Computed values

rhombohedral LaAlO3 (R-3c), at 1.5 GPa / GGA-PBEsol / lowest optical phonon frequency at Γ (imaginary shown as negative) 28.43 1/cm / lattice thermal conductivity (κ_xx + κ_yy + κ_zz)/3 at 300 K 8.257 W m⁻¹ K⁻¹ / lattice contribution to the thermal conductivity normal to the c axis at 300 K 7.559 W m⁻¹ K⁻¹ / κ_L,c(300 K) 9.653 W m⁻¹ K⁻¹ / mean phonon thermal conductivity κ_ph at 300 K, excluding phonon-isotope scattering 8.265 W m⁻¹ K⁻¹ [experimental value: LaAlO3 (R-3c) at ambient pressure: thermal conductivity 11.5 W/(m K) (295 K, dc heated bar), thermal conductivity 0.32 W/(cm K) (single crystal, substrate at superconducting YBCO bolometer operating temperature)]
thallium lutetium sulfide TlLuS2 (No. 166) / r²SCAN / volume per atom 25 Å³ per atom
LiNCO (R3m) / r²SCAN / density 1.918 g/cm³ / mean distance to the closest neighbouring atom 1.435 Å / a 3.213 Å / cell length c 14.23 Å / mean Li-site bond distance (CN = 6) 2.193 Å
AlB2-type vanadium diboride / GGA-PBEsol / K_0 300 GPa [experimental value: bulk modulus 322 GPa]
PbAs2O6 (P-31m) / GGA-PBEsol / shear modulus (VRH average) 58.63 GPa / Hill-averaged Young's modulus 152.0 GPa / c11 272.0 GPa / c12 113.2 GPa / c13 67.26 GPa
fluorite-type strontium bromide / GGA-PBEsol / shear modulus (VRH average) 11.35 GPa / Hill-averaged Young's modulus 30.42 GPa / c11 63.05 GPa / c12 16.04 GPa / c44 6.64 GPa
Pd-Rh compound PdRh3 (No. 221) / GGA-PBEsol / density 12.49 g/cm³ / mean distance to the closest neighbouring atom 2.693 Å / a 3.808 Å / average distance from Pd to its 12 nearest neighbors 2.693 Å / average distance from Rh to its 12 nearest neighbors 2.693 Å
cristobalite-type boron phosphate, +1.5% biaxial strain in the (110) plane, other dimensions held / HSE06@PBE / calculated bandgap energy 9.4 eV